WTi3Se5TeS2 (space group P3m1), +4.5% shear strain between [1-100] and [0001] by r2SCAN+rVV10 => calculated band gap 0.00 eV
yttrium niobate (space group P2/c, no. 13), +2% biaxial strain in the (010) plane, other dimensions held by HSE06@PBE => calculated band gap 5.36 eV; vs expt.: unstrained YNbO4 (C2/c): optical gap 4.3 eV (luminescence excitation spectrum)
cubic lanthanum dihydride by r2SCAN => calculated band gap 0.00 eV; vs expt.: band gap 0 eV (a metal, no gap)
TiZrSnBaO6 (space group F-43m, no. 216) by PBEsol+U => calculated band gap 2.51 eV